Computed values

Experimentally, unstrained SrHfO3 (cubic perovskite, Pm-3m) has a band gap of 6.1 eV. Within DFT (PBEsol), SrHfO$_{3}$ [Cmcm, No. 63] (-2% [100] uniaxial strain) is found to have a calculated bandgap energy of 3.48 eV.
Experimentally, GaSb (phase not stated) has a band gap of 0.7 eV (direct, Γ15v-Γ1c transition). Within DFT (r2SCAN), GaSb [Fm-3m, No. 225] is found to have a calculated bandgap energy of 0.00 eV.
Within DFT (r2SCAN), Sn2SSeTe2 [P2] is found to have a calculated bandgap energy of 0.81 eV.
As measured, NaScTe2 (R-3m) has a band gap of 1.2 eV (powder, optical absorption). NaScTe$_{2}$ [P6$_{3}$/mmc, No. 194] was studied in GW (G₀W₀@HSE06), where its calculated bandgap energy equals 1.80 eV.